First-principles data

crystal; symmetry; case; measured; theory; remark; result
LaSc3S4; Pm-3m; +0.75% biaxial strain in the (001) plane; -; DFT-HSE06; -; "density of states within about 0.2 eV of the Fermi energy 0.476 states/eV per atom; elastic strain energy 1.759 meV per atom; average in-plane stress (σxx + σyy)/2 (tensile > 0) 1.833 GPa"
ScTiMn4; F-43m; -; -; LDA+SOC; -; net spin moment 0.22 Bohr magnetons per atom
Cd3HgZn2Te6; P3m1; -; -; r2SCAN+rVV10; -; formation enthalpy -0.44 eV atom⁻¹
RbGaTe2; I4/mcm; -; -; DFT-HSE06; -; volume per atom 35.2 A^3/atom
Nb2Si; P-62m; -; -; AM05; -; density of states within about 0.2 eV of the Fermi energy 0.935 states/eV per atom
GeSiO4; Cmmm; at 4 GPa; -; DFT-r2SCAN; -; "unit-cell parameter a 6.015 Å; b-axis length 6.077 Å; c lattice constant 2.768 Å; ρ 5.407 g cm⁻³; average nearest-neighbor distance ⟨dNN⟩ 1.795 Å; minimum first-shell distance around Ge 1.849 Å"
Sr2SiO4; P21/m; at 4 GPa; -; GW (G₀W₀@r2SCAN); -; calculated minimum direct band gap 7.378 eV
VTa4NbC6; P3m1; -; -; optB86b-vdW; -; formation enthalpy -0.64 eV atom⁻¹
Ca3YPt4Cd2; C2; -; -; DFT-PBEsol; -; volume per atom 21.6 A^3/atom
fluorite CeO2; -; +2.4% uniaxial strain along [110]; -; DFT-PBEsol; -; "elastic strain energy 3.863 meV per atom; σ_uniaxial (tensile > 0) 4.074 GPa"
D03 Fe3Al; -; -; -; MACE-MPA-0 (machine-learned potential); without LO-TO splitting; highest phonon wavenumber at q = 0 (without LO–TO splitting) 330 1/cm
WRuCu2; Cmcm; -; -; DFT-PBEsol; -; lowest zone-centre optic mode frequency (negative when imaginary) 36.46 1/cm
CsBa2O6I; R3; -; -; DFT-r2SCAN; -; conduction-band effective mass 0.59 m0
MgPbCdSnTe4; P2/m; -; -; WC; doubtful: it includes the strain energy of another functional's geometry; enthalpy of mixing ΔH_mix from the P2/m end members Pb2CdSnTe4 and Mg2CdSnTe4 6.403 meV per atom
CuAl4; R-3m; -; -; r2SCAN+rVV10; -; volume per atom 14.9 A^3/atom
TiTa3C2P2; P3m1; -; -; r2SCAN+SOC; -; volume per atom 13.2 A^3/atom
IrCu; R-3m; -; -; MACE-MPA-0 (machine-learned potential); -; lowest zone-centre optic mode frequency (negative when imaginary) 109.6 1/cm
YCuNiP2; I-4m2; -; -; rSCAN; -; density of states within about 0.2 eV of the Fermi energy 0.467 states/eV per atom
ZrRhSi; Pnma; -; -; DFT-r2SCAN; -; "density of states within about 0.4 eV of the Fermi energy 0.607 states/eV per atom; VRH shear modulus G 104.1 GPa; aggregate Young's modulus Y (VRH) 264.5 GPa; Poisson's ratio (Voigt–Reuss–Hill average) 0.270; longitudinal wave speed cL in a polycrystal 6.558 km/s; polycrystalline shear wave velocity 3.682 km/s"
CaYIrRh3; R3m; +2.4% shear strain between [0001] and [1-100]; -; mBEEF; -; "density of states within about 0.2 eV of the Fermi energy 0.779 states/eV per atom; elastic strain energy 1.830 meV per atom; shear stress 1.364 GPa"
vacancy-ordered double perovskite Cs2TiBr6; -; on the lattice of Cs2ZrBr6; -; DFT-r2SCAN; -; static dielectric constant ε0 7.1
SrGaAlSe4; P4/nbm; -; -; Hartree-Fock; -; lowest zone-centre optic mode frequency (negative when imaginary) 46.59 1/cm
Zn2CdGe3As6; C2; -; -; r2SCAN+SOC; -; density of states within about 0.4 eV of the Fermi energy 0.093 states/eV per atom
K2NaH2F; Cm; -; -; DFT-r2SCAN; -; "minimum first-shell distance around K 2.589 Å; maximum first-shell bond length around potassium 2.819 Å"
double perovskite Ba2ScTaO6; Fm-3m; -; band gap 4.66 eV (powder, diffuse reflectance); r2SCAN-L; -; calculated minimum direct band gap 3.329 eV
Si2CGe; Pmm2; -0.75% uniaxial strain along [010]; -; DFT (LDA); -; "density of states within about 0.2 eV of the Fermi energy 0.188 states/eV per atom; mean Fermi velocity ⟨vF⟩ 5.490 10⁵ m/s"
Y2PTe; R-3m; -; -; PET-MAD-S 1.6 (machine-learned potential); -; "VRH shear modulus G 37.83 GPa; aggregate Young's modulus Y (VRH) 93.90 GPa; elastic constant C11 108.0 GPa; elastic constant C12 29.68 GPa; elastic constant C13 40.94 GPa; elastic constant C33 105.6 GPa"
Hf2GaZn3; R-3m; -; -; PET-OMAD-S (machine-learned potential); -; volume per atom 15.9 A^3/atom
Zn2HfO4; Fd-3m; -; -; DFT-PBEsol; -; bulk elastic modulus 172 GPa
KBa2BiO5; Immm; -3% biaxial strain in the (010) plane; -; MN12-SX; -; calculated minimum direct band gap 3.276 eV
HgGa4P4Se; R3m; -; -; HSEsol+SOC; -; calculated energy gap 1.44 eV
Al5N2P3; R3m; -; -; HSEsol; -; volume per atom 15.9 A^3/atom